DFT results

As measured, CaSnO3 (R-3) has a = 5.487, c = 15.287 Å (diffraction). We ran hybrid DFT (HSE06) on ilmenite-type calcium stannate and found that its lattice parameter a is 5.492 Å and its c lattice constant is 15.33 Å.